First-principles data

At the PET-OMAD-S (machine-learned potential) level, Ga4As3Bi (P-43m, #215) shows a shear modulus (VRH average) of 30.85 GPa, a VRH Young's modulus of 77.91 GPa, a stiffness matrix element C11 of 82.97 GPa, a stiffness matrix element C12 of 40.55 GPa, a stiffness matrix element C44 of 39.67 GPa and a ν (Hill average) of 0.263.

At the DFT (r2SCAN) level, cadmium cyanamide (R-3m, #166) (+1% biaxial strain in the (0001) plane, other dimensions held) shows an E_strain of 1.483 meV per atom and an average in-plane stress (tensile positive) of 1.752 GPa.

At the DFT (r2SCAN) level, Ti2Ta2CN (P3m1, #156) shows a DOS near E_F (about ±0.2 eV) of 0.603 states/eV per atom, an isotropically averaged Drude plasma energy of 3.089 eV, a free-carrier plasma energy in the ab plane of 2.875 eV, an unscreened plasma frequency along c of 3.478 eV, a (ρλ)_avg over directions of 13.94 10⁻¹⁶ Ω m² and a basal-plane ρλ of 15.70 10⁻¹⁶ Ω m².

According to DFT (PBEsol), Zn3Hg2CdSe6 (Pmm2, #25) has a mean atomic volume of 25.3 Å³ per atom.

According to DFT (PBEsol), Co3ZnAl2 (P4/mmm) has a bulk modulus of 192 GPa.

At the DFT-LDA level, Nb2Ta2CN (P3m1, #156) shows a DOS near E_F (about ±0.2 eV) of 0.392 states/eV per atom.

According to DFT (r2SCAN), SrMg2N2 (P-3m1) (+1.5% uniaxial strain along [1-100]) has a lattice parameter a of 3.648 Å, a c of 6.329 Å, a volumetric mass density of 3.773 g/cm³, a mean nearest-neighbor separation of 2.279 Å, a shortest N–X distance (X in the first shell) of 2.165 Å and a longest N–X distance (X = first-shell neighbor) of 2.207 Å. In experiments on unstrained SrMg2N2 (P-3m1), a = 3.622, c = 6.359 Å.

According to DFT (r2SCAN), Mg3SSe2 (Immm, #71) has a mean atomic volume of 19.4 Å³ per atom.

At the MACE-MPA-0 (machine-learned potential) level, Pb2RuMgO6 (C2/m, #12) shows a lowest ω_opt(Γ) (< 0 if imaginary) of 47.15 cm^-1.

At the r2SCAN+D3(BJ) level, InAg3Sr2 (Cm, #8) (on the lattice of Ba2Ag3In) shows a calculated VBM–CBM gap of 0.00 eV.

At the r2SCAN+SOC level, TiBaN2 (I-42d, #122) shows a hole conductivity effective mass (directional harmonic mean) of 0.675 m0.

According to DFT (r2SCAN), gamma-MoC (P-6m2) (+2% biaxial strain in the (0001) plane) has a DOS near E_F (about ±0.2 eV) of 0.211 states/eV per atom, a Fermi velocity averaged over the Fermi surface of 5.668 10⁵ m/s, an E_strain of 19.46 meV per atom and an average in-plane stress (tensile positive) of 14.63 GPa.